NaLi3I4 in Pm-3m by PBE => average electron effective mass 0.30 m_e
VOBr, sheet by PBE => electron work function 4.9 eV
Y3TlP4 in Pm-3m, neutral vacancy on the P sublattice (next to 6 Y), supercell of 32 atoms by PBEsol => average DOS within approximately ±0.4 eV of the Fermi level 0.331 states/eV per atom
Sn2S3Te in P3m1, As replacing Te, 1 of 4 replaced by PBE+D3(BJ) => average DOS within approximately ±0.4 eV of the Fermi level 0.236 states/eV per atom
InGaAlAs3, (010)-cut slab, film thickness ca. 10 Å, Miller indices {100} referred to the underlying tetragonal lattice by PBE => unit cell dimension a 4.160 angstrom, unit-cell parameter b 17.68 angstrom, mean NN distance 2.511 angstrom, thickness t measured between outermost atomic centres 8.986 angstrom
Li5In4 in P-3m1, Al replacing In (next to 3 In and 11 Li), 1 of 16 replaced by vdW-DF (remark: doubtful: it includes the strain energy of another functional's geometry) => substitution energy 0.1 eV
zircon-type ScPO4 by PBE => computed largest gap near E_F 4.518 eV, computed electronic gap between occupied and empty levels 4.518 eV [measured: band gap 7.2 eV]
Hf2SSe2Te in P3m1, P replacing Te, 1 of 4 replaced by r²SCAN+D3(BJ) => unit cell dimension a 3.731 angstrom, unit cell dimension c 12.62 angstrom, doped-site bond distance d_avg, averaged over the 3 nearest neighbours 2.530 angstrom, relative change in volume per atom -1.757 %
Na2Te(010) surface in Pnma, slab thickness = 9.6 Å by WC (remark: doubtful: it includes the strain energy of another functional's geometry) => E_surf 0.3 J/m2
TiNb2N3 in Cmcm, Hf replacing Nb (site 1 of 2), with 12.5% hafnium by r2SCAN => average DOS within approximately ±0.4 eV of the Fermi level 0.380 states/eV per atom
Zn5Se4Te in R3m by LDA => unit cell dimension a 4.007 angstrom, unit cell dimension c 49.06 angstrom, ρ 5.624 g/cm³, mean NN distance 2.429 angstrom, min. internuclear distance 2.402 angstrom
YPd3N2I2 in Cc, Br replacing I (3-fold site), 1 of 8 replaced by PBE => unit cell dimension a 11.04 angstrom, unit-cell parameter b 11.51 angstrom, unit cell dimension c 5.912 angstrom, doped-site bond distance d_avg, averaged over the 2 nearest neighbours 2.736 angstrom, relative change in volume per atom -0.803 %